Simulation summary

Task: estimate the r2SCAN meta-GGA result for an antimony atom occupying a tin lattice site (site 4 of 6) in trigonal Sn6Ge5Si [P3m1] (substituted fraction x = 1/24).
Answer: density of states within about 0.4 eV of the Fermi energy 0.176 states/eV per atom

Task: estimate the r2SCAN meta-GGA result for Sr3RhC3P2N [Pm].
Answer: isotropic shear modulus μ (Hill approximation) 17.32 GPa, isotropic Young's modulus in the Voigt–Reuss–Hill (VRH) scheme 44.26 GPa, Hill-averaged Poisson ratio 0.278, polycrystalline longitudinal sound velocity 3.918 km/s, shear sound speed (polycrystalline) 2.174 km/s and elastic-constant Debye temperature TD 258.7 K

Task: estimate the DFT (PBEsol) result for a cadmium atom occupying an indium lattice site in hexagonal In2Se [P63/mmc] (substituted fraction x = 1/16).
Answer: density of states within about 0.4 eV of the Fermi energy 0.316 states/eV per atom

Task: estimate the r²SCAN+rVV10 result for monoclinic Pt2SnVSe8 [P2/m].
Answer: unit cell dimension a 6.549 Å, length of lattice vector b 3.711 Å and c lattice constant 10.81 Å

As measured, SnO2 (P42/mnm) has a volume of 11.92 Å³/atom (diffraction).
Task: estimate the DFT (PBEsol) result for cassiterite (SnO2).
Answer: volume per atom 12 Å³ per atom

Task: estimate the rev-vdW-DF2 result for a two-dimensional (2D) nanosheet of monoclinic Zr3S3Se2Te [Cm] (thickness of 2 layers).
Answer: density of states within about 0.2 eV of the Fermi energy 0.173 states/eV per atom

Task: estimate the PET-MAD-S 1.6 (machine-learned potential) result for Sr2Ca6Ir [Fm-3m].
Answer: isotropic shear modulus μ (Hill approximation) 11.12 GPa, isotropic Young's modulus in the Voigt–Reuss–Hill (VRH) scheme 28.19 GPa, second-order elastic constant C11 30.01 GPa, second-order elastic constant C12 15.32 GPa, second-order elastic constant C44 14.68 GPa and Hill-averaged Poisson ratio 0.268

Task: estimate the r²SCAN+D3(BJ)-ATM result for a neutral As-on-Al antisite (site 2 of 3) in In3Ga2Al3As8 [Cm] (48-atom cell, from the pure elements).
Answer: defect formation enthalpy ΔHf 2.5 eV

Task: estimate the BLYP result for a neutral silicon monovacancy in cubic Sc4Si3 [I-43d] (supercell of 28 atoms, under silicon-rich conditions) (remark: doubtful: it includes the strain energy of another functional's geometry).
Answer: defect formation enthalpy ΔHf 2.1 eV

Task: estimate the HSE06 hybrid DFT result for the (10-11) surface of IrCo [R-3m] (9.1 Å film) (remark: doubtful: the cells may be in different spin or electronic states, so their differences needn't come from the stated change).
Answer: total magnetic moment per atom 1.1 μB per atom

Task: estimate the HSE06 hybrid DFT result for Pb substituting for Ag (next to 5 Ag and 5 Sc) in Sc2AuAg3 [P4mm] (1 in 12).
Answer: energy of substitution 0.2 eV

Q: What does DFT (PBEsol) give for rhombohedral Al2Ga2Rh3 [R-3m] (remark: without LO-TO splitting)?
A: The highest-frequency Γ mode without LO–TO splitting is 338 cm^-1.

Task: estimate the r²SCAN+rVV10 result for a zinc atom occupying a platinum lattice site in L12-ordered PtFe3 (substituted fraction x = 1/8).
Answer: density of states within about 0.4 eV of the Fermi energy 0.828 states/eV per atom, near-EF spin polarization -72.58 %, M_tot per cell 72.83 μ_B and maximum local spin moment 3.067 μ_B

Task: estimate the HSE06 hybrid DFT result for rhombohedral Zn2Cu7Ca3 [R-3m].
Answer: density of states within about 0.4 eV of the Fermi energy 0.384 states/eV per atom

Q: What does HSE06 hybrid DFT give for a neutral aluminum monovacancy (site 1 of 3) in tetragonal Al4CuPt3Ca2 [P-4m2] (30-atom cell, chemical potentials of the pure elements) (remark: doubtful: it includes the strain energy of another functional's geometry)?
A: The defect formation enthalpy ΔHf is 2.3 eV.

Task: estimate the SevenNet-l3i5 (machine-learned potential) result for the (001) surface of FeZn2 [Cmcm] (6.3 Å film).
Answer: E_surf 1.1 J/m2